According to r²SCAN, Ag2ZrTeO6(02-21) in R-3, #148 (remark: may be polar) has a γ_surf of 1.2 J/m².

At the r²SCAN level, the (110) surface of Sr2AgGe3 in Fmmm shows a γ_surf of 0.8 J/m².

According to r²SCAN, Ag4CuF5 in I4/m has a shear modulus μ of 24 GPa and an E-modulus of 64 GPa.

At the r²SCAN level, Sc4NiIr3(114) in I4/mmm, #139 shows a vacuum work function of 4.0 eV.

At the r2SCAN+rVV10 level, RbBC4N4 in I4_1/a, #88 shows a mean atomic volume of 20 Å³ per atom.

At the HSE level, Tl2Sn2S5 in C2/c, #15 shows a calculated smallest valence-to-conduction band separation at the same k-point of 2.20 eV and a calculated band gap in the presence of spin-orbit coupling of 2.10 eV. Experimentally, it has a band gap of 1.17 eV.

At the r²SCAN level, Mn3Sn in Pm-3m shows a shear modulus μ of 52 GPa and an E-modulus of 128 GPa.

At the r²SCAN level, Zr2IrAl3 in P6_3/mmc, #194 shows a calculated electronic band gap of 0.0 eV.

According to r2SCANh, BeSn7Nb8O28 in C2 (no spin) has a mean atomic volume of 14 Å³ per atom.

According to HSE, ordered Mg0.5Cd0.5Te in Pmn2_1, #31 has a calculated electronic band gap of 2.3 eV.

At the r²SCAN level, GdPtSn in P-62m, #189 (remark: the magnetic order is undecided) shows a largest atom-resolved magnetic moment of 7.07 μB, a volume magnetization μ0M of 1.27 T, an abs((N_↑ − N_↓)/(N_↑ + N_↓)) at EF of 6 % and a lowest energy among non-FM spin configurations, referenced to FM of 0.0 meV per magnetic atom.

According to r2SCAN+D4, As2Se6S(40-1) in C2/m, #12 has a vacuum work function of 4.8 eV.

At the r²SCAN level, Fe3Si in Fm-3m shows a shear modulus μ of 49 GPa and an E-modulus of 136 GPa. As measured, it has a shear modulus of 88 GPa (experimental value quoted from Rausch and Kayser) and a Young's modulus of 203.07 GPa.

At the the study of adsorption in the RPA (on RPBE's orbitals and structures) level, Tc3Pd(0001) in P6_3/mmc, #194 shows a ΔE_RPA(top − best non-top site) for CO of 0.02 eV.

According to r²SCAN, BaSm2O4(001) in Pnma, #62 has a γ_surf of 0.8 J/m².

At the r2SCAN+rVV10 level, SrGaGe in P6_3/mmc, #194 shows a crystal density of 5.19 g/cm³, an energy relative to the most stable decomposition products of -12 meV per atom, a cohesive energy Ec of 3.66 eV atom⁻¹ and a DOS at the Fermi level of 0.33 per eV per atom.